{"compound": "Cr4MnFeB4", "space_group": "P4/m", "method": "DFT-PBE", "formation energy [eV/atom]": -0.4}
{"compound": "YSc2In2N5", "space_group": "Immm", "system": "+1.6% biaxial strain in the (001) plane", "method": "HSEsol", "calculated band gap [eV]": 1.9}
{"compound": "Pb2SbNbO6", "space_group": "Amm2", "method": "DFT-PBE", "remark": "doubtful", "mean electron effective mass [m_e]": 0.60}
{"compound": "Hf2GaAl", "space_group": "Cmmm", "method": "DFT-PBE", "density of states within about 0.2 eV of the Fermi level [states/eV per atom]": 0.718, "mean Fermi velocity [10⁵ m/s]": 4.457, "shear modulus (Hill average) [GPa]": 58.69, "Young's modulus (Hill average) [GPa]": 149.8, "Poisson's ratio (Hill average)": 0.276, "longitudinal speed of sound in a polycrystal [km/s]": 4.330}
{"compound": "Ge3N4 (germanium nitride)", "space_group": "P31c", "system": "+3.6% uniaxial strain along [0001]", "method": "DFT-PBEsol", "lattice constant a [Å]": 8.155, "lattice constant c [Å]": 6.163, "density [g/cm³]": 5.125, "mean distance to the nearest neighbour [Å]": 1.842, "shortest distance from Ge to its first shell of neighbours [Å]": 1.831, "longest distance from Ge to its first shell of neighbours [Å]": 1.871, "observed": "unstrained Ge3N4 (α, P31c): a = 8.196, c = 5.93 Å, density 5.25 g/cm³"}
{"compound": "AgTlTe", "space_group": "Pnma", "system": "+0.8% biaxial strain in the (001) plane", "method": "DFT-PBE", "longest distance from Ag to its first shell of neighbours [Å]": 3.596, "strain normal to the (001) plane [%]": -1.082}
{"compound": "KYSi2O6", "space_group": "I-42m", "method": "MACE-MPA-0+D3(BJ) (machine-learned potential)", "volume [Å³/atom]": 9}
{"compound": "Sc3Al2N5", "space_group": "C2/m", "method": "PET-OMAD-S (machine-learned potential)", "formation energy [eV/atom]": -1.7}
{"compound": "WS2 (tungsten disulfide)", "space_group": "P63/mmc", "method": "vdW-DF-cx", "volume [Å³/atom]": 18, "observed": "volume 17.68 Å³/atom (diffraction)"}
{"compound": "W4SSe7", "space_group": "Pm", "system": "+1% biaxial strain in the (001) plane, other dimensions held", "method": "PET-OMAD-S+D3(BJ) (machine-learned potential)", "energy relative to the unstrained cell [meV/atom]": 3.117, "mean in-plane stress, positive in tension [GPa]": 2.639}
{"compound": "RbAgCl2", "space_group": "P4/mmm", "method": "vdW-DF", "volume [Å³/atom]": 31}
{"compound": "KLaHf2O6", "space_group": "Fm-3m", "method": "HSE06@PBE", "calculated smallest direct gap [eV]": 4.878}
{"compound": "Pb2ZnSTe2", "space_group": "P3m1", "method": "PET-OMat-S (machine-learned potential)", "formation energy [eV/atom]": -0.3}
{"compound": "Zn3CdS2SeTe", "space_group": "Cm", "system": "+1% biaxial strain in the (001) plane", "method": "DFT-r2SCAN", "energy relative to the unstrained cell [meV/atom]": 1.428, "mean in-plane stress, positive in tension [GPa]": 1.044}
{"compound": "Ga6AlP3As4", "space_group": "R3m", "system": "+1.5% uniaxial strain along [11-20]", "method": "DFT-PBEsol", "mean transverse strain [%]": -0.351}
{"compound": "W2AlN", "space_group": "P63/mmc", "system": "-3% biaxial strain in the (11-20) plane, other dimensions held", "method": "PET-OMat-S (machine-learned potential)", "energy relative to the unstrained cell [meV/atom]": 43.33, "mean in-plane stress, positive in tension [GPa]": -19.44}